Formula & Symmetry & Theory & Result & lab value \\
\hline
strontium selenogallate & #97 & HSE06 & calculated smallest direct gap 2.98 eV; calculated band gap with SOC 2.66 eV & - \\
calcium sulfate & #147 & r2SCAN & heat of formation -2.3 eV per atom & CaSO4 (Cmcm): formation enthalpy = -1434 kJ/mol (high-temperature oxide melt solution calorimetry) \\